Simulation summary

Within EAM (force field), Fe₃Pt₂Co₃ [#115] ((001)-plane biaxial strain: +1%) is found to have a cell volume per atom of 11.8 Å³/atom.
Within GGA-PBEsol, PdNiSi [#156] (uniaxial strain ∥ [1-100]: +1%) is found to have a cell volume per atom of 12.6 Å³/atom.
Ge₅SiN₈ [#216] (uniaxial strain ∥ [001]: +1%) was studied in PET-MAD-S 1.6 (machine-learned potential), where its cell volume per atom equals 9.6 Å³/atom.
magnesium metasilicate ilmenite was studied in PET-OMAD-S (machine-learned potential), where its cell volume per atom equals 8.8 Å³/atom. Experiment gives MgSiO3 (R-3) a volume of 8.75 Å³/atom (diffraction).
Within PET-OMat-S (machine-learned potential), CaMoO₃ [#63] ((001)-plane biaxial strain: -4.5%) (remark: doubtful: it relaxed to a cell whose proportions differ from the given one's by over 8%) is found to have a cell volume per atom of 11.5 Å³/atom. In experiments on unstrained CaMoO3 (Pnma), the volume is 11.84 Å³/atom (diffraction).
CoFe [P-6m2] (-1% uniaxial strain along [0001]) was studied in LDA (remark: doubtful), where its cell volume per atom equals 9.6 Å³/atom. Experimentally, unstrained CoFe (Pm-3m) has a volume of 11.66 Å³/atom (diffraction).
NaAgClBr [R3m] was studied in PET-OMat-S (machine-learned potential), where its cell volume per atom equals 24.4 Å³/atom.
Within GGA-PBEsol, YSc₂Al₂N₅ [#166] is found to have a cell volume per atom of 10.6 Å³/atom.
SrAl₂TiO₆ [#155] (at p = 5 GPa) was studied in r²SCAN, where its cell volume per atom equals 9.8 Å³/atom.
Within rVV10, 2H-germanium is found to have a cell volume per atom of 24.9 Å³/atom. In experiments on Ge (Fd-3m), the volume is 22.63 Å³/atom (diffraction).
VNbC2 [P-6m2] was studied in GGA-PBEsol, where its cell volume per atom equals 11.7 Å³/atom.
Mn₃SnC [#221] ((001)-plane biaxial strain: +2%) was studied in GGA-PBE, where its cell volume per atom equals 12.2 Å³/atom.
Within GGA-PBEsol, ScSi2NbO8 [I-4m2] is found to have a cell volume per atom of 10.4 Å³/atom.
AlBNP [#187] (uniaxial strain ∥ [11-20]: -3%) was studied in LDA, where its cell volume per atom equals 13.7 Å³/atom.
Within GGA-PBE, Sr₃V₄In [#140] is found to have a cell volume per atom of 29.5 Å³/atom.
CdZnO2 [P-6m2] was studied in MACE-MPA-0 (machine-learned potential), where its cell volume per atom equals 14.2 Å³/atom.
LiOH (anhydrous lithium hydroxide) [#129] (uniaxial strain ∥ [110]: -0.8%) was studied in PBE+D3(BJ), where its cell volume per atom equals 8.3 Å³/atom. When unstrained LiOH (P4/nmm) is measured, the volume is 9.08 Å³/atom (diffraction).
CuPt-ordered In₂AsSb was studied in GGA-PBEsol, where its cell volume per atom equals 31.7 Å³/atom.
rock-salt indium mononitride [#225] was studied in AM05, where its cell volume per atom equals 12.5 Å³/atom. When InN (P63mc) is measured, the volume is 15.39 Å³/atom (diffraction).
Within GGA-PBE, Ca2NbWO6 [P4/m] (at 8 GPa) is found to have a cell volume per atom of 11.9 Å³/atom.
Within GGA-PBE, Li₂MgSi₂O₆ [#148] is found to have a cell volume per atom of 10.6 Å³/atom.
Within PBE+D3(BJ), GaAlN₂ [#156] is found to have a cell volume per atom of 11.2 Å³/atom.
Within GGA-PBE, SiO2 [P6522] (+1.5% uniaxial strain along [0001]) is found to have a cell volume per atom of 18.5 Å³/atom. In the lab, unstrained SiO2 (P3221) shows a volume of 12.55 Å³/atom (diffraction).
Within optB88-vdW, NbZrS₂Te₂ [#187] is found to have a cell volume per atom of 24.6 Å³/atom.